- KTlS [Pnma]: optB88-vdW (remark: doubtful: it relaxed to a cell whose proportions differ from the given one's by over 8%) energy of formation -0.96 eV/atom
- AgP2BiSe6 [R-3]: HSE06@PBE computed smallest direct gap 2.019 eV; vs experimental value: smallest direct gap = 1.67 eV (at 20 K, by thermoreflectance, on a thin flake)
- MoIr [P4/mmm], (101) surface, 8.9 Å film: GGA-PBEsol work function 5.08 eV
- FeMnTi2 [Fm-3m], (110) surface, thickness t = 6.2 Å: GGA-PBEsol net moment 0.44 μB/atom